First-principles data

1. Ga$_{2}$AlP$_{3}$ in No. 44: GGA-PBEsol orientationally averaged effective hole mass (harmonic average) 0.253 m_e
2. 2H-tungsten disulphide in No. 194: rev-vdW-DF2 C33 52.83 GPa, C44 17.02 GPa, Poisson's ratio (Voigt–Reuss–Hill average) 0.208
3. TiMo$_{3}$Se$_{4}$Te$_{4}$ in No. 156, (0001)-plane biaxial strain: +1%: PBE+D3(BJ) computed band gap 0.00 eV
4. AlGaPAs in No. 26: HSE06@PBE computed smallest valence-to-conduction band gap at the same k-point 2.014 eV
5. Ni$_{2}$SeO$_{6}$ in No. 136: PBE+U formation energy per atom -0.94 eV atom⁻¹
6. Mg$_{4}$ZrN$_{4}$ in No. 215: PBE0@PBE computed band gap 4.23 eV
7. NaAlGa in No. 129: PBE+D3(BJ) (remark: doubtful) near-Fermi-level density of states (DOS, window half-width ≈ 0.2 eV) 0.370 states/eV per atom
8. Mg3H4O5 in P-3m1, -2% uniaxial strain along [1-100]: SevenNet-l3i5+D3(BJ) (machine-learned potential) total energy per atom referenced to zero strain 1.624 meV per atom, uniaxial stress σ (positive in tension) -3.130 GPa
9. GaGe$_{2}$SbTe$_{5}$ in No. 156: r2SCAN+rVV10 near-Fermi-level density of states (DOS, window half-width ≈ 0.2 eV) 0.255 states/eV per atom
10. nitratine (sodium nitrate), shear strain of +0.75% between the [0001] and [11$\bar{2}$0] directions: GGA-PBEsol (remark: doubtful) orientationally averaged effective hole mass (harmonic average) 6.803 m_e
11. Ti$_{2}$CN in No. 166, uniaxial strain ∥ [1$\bar{1}$00]: -1.2%: GGA-PBE cell parameter a 3.007 Å, c 14.93 Å, crystal density 5.152 g/cm3, avg. NN distance r$_{NN}$ 2.129 Å, min. Ti–1NN distance 2.127 Å, largest Ti–ligand distance in the first coordination shell 2.153 Å
12. NbO$_{2}$ (niobium dioxide) in No. 141: revTPSS (remark: doubtful: it includes the strain energy of another functional's geometry) energy relative to the C2/m phase -5.40 meV per atom
13. L12 TiRh$_{3}$: r2SCAN meta-GGA atomic volume 14.0 Å3/atom; vs observed: volume = 13.96 Å³/atom (diffraction)
14. BaCaV2O6 in Cmcm: PBE+U formation energy per atom -2.86 eV atom⁻¹
15. KSc$_{2}$TaO$_{6}$ in No. 99: GGA-PBE atomic volume 13.2 Å3/atom
16. MgSnN2 in R3m, on the lattice of MgGeN2: r2SCAN meta-GGA computed band gap 0.67 eV; vs observed: unstrained MgSnN2 (alloy, Fm-3m): band gap = 2.3 eV